DFT results

BaMg16Zn15Te32 (C2)
functional: HSEsol
formation enthalpy: -0.81 eV atom⁻¹

Zn3Be12GeSe16 (I-43m, #217)
functional: r2SCANh
formation enthalpy: -0.83 eV atom⁻¹

Nb2SiSe2 (P6_3/mmc, #194)
functional: r2SCAN
formation enthalpy: -0.69 eV atom⁻¹

Eu4MgC3P2 (Pnma, #62)
functional: r2SCAN
formation enthalpy: -0.72 eV atom⁻¹

Fe4GaPb (Amm2)
functional: r2SCAN
formation enthalpy: 0.16 eV atom⁻¹

Nb2BN (Cmcm)
functional: r2SCAN
formation enthalpy: -1.06 eV atom⁻¹

ReTc3O (P-3m1)
functional: r2SCAN
formation enthalpy: -0.49 eV atom⁻¹

MoTeSe (P-3m1)
functional: rev-vdW-DF2
formation enthalpy: -0.44 eV atom⁻¹

Zr4BN3 (Pm-3m, #221)
functional: r2SCAN
formation enthalpy: -1.67 eV atom⁻¹

Al4Ge3Sb4SiO24 (Pmm2, #25)
functional: r2SCAN+rVV10
formation enthalpy: -2.31 eV atom⁻¹

Ba4PtO6 (R-3c)
functional: r2SCAN
formation enthalpy: -2.37 eV atom⁻¹

hafnium titanate (P2_1/c, #14)
functional: r2SCAN
formation enthalpy: -3.52 eV atom⁻¹
lab value: HfTiO4 (orthorhombic alpha-PbO2 type, disordered, Pbcn): formation enthalpy -2034 kJ/mol (powder, 298 K, oxide-melt solution calorimetry with tabulated oxide enthalpies)